rutile GeO2, +1% (001) biaxial strain by HSE06@PBE → theoretical E_gap 2.88 eV [experimental value: unstrained GeO2 (rutile, P42/mnm): band gap = 4.68 eV (10 K, optical absorption)]
CoAl3 (space group Pm-3m, no. 221) by LDA → E_form -0.24 eV atom⁻¹ [experimental value: CoAl3 (phase not stated): formation enthalpy = -36.4 kcal/mol (298 K)]
NiCl2 (space group P-3m1, no. 164) by vdW-DF-cx → G_VRH 18.80 GPa, E_VRH 47.05 GPa, largest atomic spin magnetic moment 1.424 μ_B, total energy with respect to the R-3m structure -2.31 meV per atom, ν (Hill average) 0.252 [experimental value: NiCl2 (CdCl2 type, R-3m): ordered moment = 2.11 μB (for Ni)]
Ruddlesden-Popper Ba2SnO4, -3% (110) biaxial strain by PBE0@PBE → theoretical smallest direct gap 5.788 eV
BaSrTi2O6 (space group Fm-3m, no. 225), +1% (110) biaxial strain by PET-OMat-S+D3(BJ) (machine-learned potential) → strain-induced change in total energy 2.777 meV per atom, average in-plane stress (tensile positive) 3.500 GPa
WMo7N8 (space group P3m1, no. 156), +0.5% (0001) biaxial strain by r²SCAN → average volume per atom 10.1 Å3/atom
Li2PbMgAsPO8 (space group P3, no. 143) by PBE → theoretical smallest direct gap 4.142 eV
Ag3Zn3Ge2 (space group Pmm2, no. 25) by r²SCAN → d_max from Zn to its first coordination shell 2.942 Å
BaReBi2 (space group I-4m2) by r²SCAN → density of states within about 0.2 eV of the Fermi energy 0.741 states/eV per atom
TaCu (space group R-3m) by r²SCAN (remark: doubtful: it includes the strain energy of another functional's geometry) → total energy with respect to the P63/mmc structure -295.2 meV per atom
CdZnSSe (space group Pmm2, no. 25) by PBEsol → average volume per atom 23.4 Å3/atom
LiAlS2 (space group R3m), on the lattice of LiGaS2 by PBE → theoretical smallest direct gap 1.496 eV
Fe (space group Fm-3m) by PBEsol → density of states within about 0.2 eV of the Fermi energy 1.615 states/eV per atom, average Fermi velocity 3.802 10⁵ m/s, spin polarization near the Fermi level -8.30 %, G_VRH 193.4 GPa, E_VRH 479.2 GPa [experimental value: Fe (Im-3m): Young's modulus = 210 GPa (99% Fe); Fe (bcc, Im-3m): shear modulus = 81.6 GPa]
Ba2TiSnO6 (space group P4/mmm), +1% biaxial strain in the (110) plane by PBEsol → average volume per atom 13.5 Å3/atom
LuYAl2O6 (space group P-3m1, no. 164) by PBE → hole effective mass m_h* harmonically averaged over directions 1.191 mₑ
YLu3Ni4Sb4 (space group P-43m, no. 215), at p = 3 GPa by r²SCAN → lattice parameter along the a axis 6.195 Å, density 9.328 g/cc, mean nearest-neighbour distance 2.675 Å, minimum first-shell coordination distance d_min of Lu 2.675 Å, d_max from Lu to its first coordination shell 2.675 Å, (V − V_0)/V_0 -2.686 %